Simulation summary

[DFT-PBE] SnSi2O6 in C222, +1.5% isotropic strain within the (100) plane: electron effective mass = 0.62 m_e
[DFT-PBE] Ba2BiTaO6 in P4/mmm, at 2.5 GPa: calculated bandgap = 0.00 eV [experiment: Ba2BiTaO6 (R-3): band gap 3.2 eV (film, 40 nm, optical absorption)]
[DFT-PBEsol] ZrO2 in Ccce, on the lattice of TiO2: calculated bandgap = 3.85 eV [experiment: unstrained ZrO2 (phase not stated): band gap 5.7 eV (approximate)]
[DFT-PBEsol] ordered Sn0.5Ge0.5O2 in Cmmm, +1.5% [100] uniaxial strain: a = 6.547 Å, lattice constant b = 6.574 Å, lattice parameter c = 3.039 Å, crystallographic density D_x = 6.483 g/cc, average nearest-neighbor distance ⟨d_NN⟩ = 1.941 Å, shortest Ge–neighbor distance in the first coordination shell = 1.911 Å
[DFT-PBE] ordered CdS0.8Se0.2 in R3m: direction-averaged hole mass m_h (harmonic mean) = 0.338 m_e
[DFT-PBEsol] Y2LuN3 in P-3m1: bulk modulus = 178 GPa
[DFT-PBE] samarium in P63/mmc: average DOS within approximately ±0.2 eV of the Fermi level = 7.021 states/eV per atom, mean magnitude of the group velocity on the Fermi surface = 0.700 10⁵ m/s, spin polarisation in the vicinity of the Fermi level = 82.17 %, largest atomic spin magnetic moment = 5.708 μ_B [experiment: Sm (rhombohedral, R-3m): ordered moment 0.1 μB (for Sm)]
[PET-OMat-S (machine-learned potential)] NiPt3GeSi3 in Pm, under 16 GPa: volume per atom = 13.8 A^3/atom
[revPBE] yttrium palladium bismuthide in F-43m, with the lattice vectors of YNiBi: Hill shear modulus = 48.23 GPa, aggregate Young's modulus Y (VRH) = 127.6 GPa, elastic tensor component C11 = 183.1 GPa, elastic tensor component C12 = 88.90 GPa, elastic tensor component C44 = 49.00 GPa
[DFT-r2SCAN] ordered Ba0.5Sr0.5ZrO3 in P4/mmm, +3% biaxial (001) strain at constant perpendicular cell length: electron effective mass = 0.55 m_e
[MS2] ordered AlAs0.5Sb0.5 in R3m: direction-averaged hole mass m_h (harmonic mean) = 0.242 m_e
[DFT-PBEsol] W2InCuO8 in C2/c, +0.5% isotropic strain within the (001) plane: distance from copper to the furthest atom in its first coordination sphere = 2.361 Å, strain perpendicular to the (001) plane = -0.406 %
[MACE-MPA-0 (machine-learned potential)] Sn2Ag3Au3 in Pmm2: bulk modulus = 76 GPa
[PET-OMat-S (machine-learned potential)] Ni2Ge3 in P-3m1 (remark: doubtful: it relaxed to a cell whose proportions differ from the given one's by over 8%): bulk modulus = 111 GPa
[DFT-r2SCAN] bct tin in I4/mmm: average DOS within approximately ±0.2 eV of the Fermi level = 0.495 states/eV per atom, mean magnitude of the group velocity on the Fermi surface = 16.18 10⁵ m/s
[PBE+U] V2Y3Lu2O12 in C2/m: E_f = -3.56 eV per atom
[HSE06@PBE] Ge2SiN4 in I-42d, +2% isotropic strain within the (001) plane: calculated bandgap = 3.75 eV
[GW (G0W0 from LDA)] Al2InAs3 in P3m1: calculated bandgap = 0.92 eV
[DFT-PBE] tungsten trioxide in Pm-3m, +1.6% isotropic strain within the (111) plane: volume per atom = 14.3 A^3/atom [experiment: unstrained WO3 (P21/c): volume 13.24 Å³/atom (diffraction)]
[PET-OMat-S+D3(BJ) (machine-learned potential)] GaIn2AsSb2 in P3m1, under 4.5 GPa (remark: without LO-TO splitting): highest optical phonon frequency at Γ = 232 cm⁻¹
[r2SCAN+rVV10] YNbO4 in P-4m2, at 3 GPa: calculated bandgap = 2.12 eV [experiment: YNbO4 (C2/c) at ambient pressure: band gap 4.4 eV (transmittance)]
[DFT-PBEsol] Ca6SrSi in P4/mmm: crystallographic density D_x = 2.133 g/cc, average nearest-neighbor distance ⟨d_NN⟩ = 3.452 Å, a = 5.142 Å, lattice parameter c = 10.49 Å, average of the 12 shortest interatomic distances from the Si site = 3.472 Å
[DFT-PBEsol] MoReTe4, nanosheet: calculated bandgap = 0.00 eV
[DFT-PBE] AlIn2AsSb2 in Pm, -0.5% isotropic strain within the (010) plane: strain energy per atom = 0.458 meV per atom, mean biaxial stress (tension positive) = -0.454 GPa
[DFT (LDA)] CrNbN2 in P4/mmm, no spin: average DOS within approximately ±0.4 eV of the Fermi level = 0.964 states/eV per atom, energy referenced to the state obtained from a ferromagnetic (FM) initial guess = 241.3 meV per Cr atom
[HSE06@PBE] ordered Ga0.75Al0.25N in Cm: calculated bandgap = 3.76 eV [experiment: Ga0.75Al0.25N (alloy, P63mc): band gap 3.95 eV (film, 106 nm, 300 K, spectroscopic ellipsometry)]
[PBE+D3(BJ)] alpha-titanium nitride bromide in Pmmn, -0.75% isotropic strain within the (001) plane: a = 3.322 Å, lattice constant b = 3.896 Å, lattice parameter c = 8.315 Å, crystallographic density D_x = 4.376 g/cc, average nearest-neighbor distance ⟨d_NN⟩ = 2.189 Å, shortest Ti–neighbor distance in the first coordination shell = 1.988 Å [experiment: TiNBr (Pmmn): a = 3.349, b = 3.927, c = 8.332 Å (diffraction, on the paper's own axes)]
[PET-OMAD-S+D3(BJ) (machine-learned potential)] ordered In0.5Al0.5P0.5As0.5 in Pm: volume per atom = 23.4 A^3/atom
[DFT-PBEsol] AgSn2 in Fm-3m: lowest zone-center optical phonon frequency (negative if imaginary) = 95.10 cm⁻¹
[DFT-PBE] Nb4CN3 in P-3m1 (remark: doubtful: it includes the strain energy of another functional's geometry): total energy with respect to the P-6m2-ordered phase = -63.50 meV per atom
[DFT-r2SCAN] AsZrN2Cl in I-4m2: volume per atom = 16.6 A^3/atom
[DFT-r2SCAN] InScO3 in P3m1, +2.4% biaxial strain in the (11-20) plane: electron effective mass = 0.36 m_e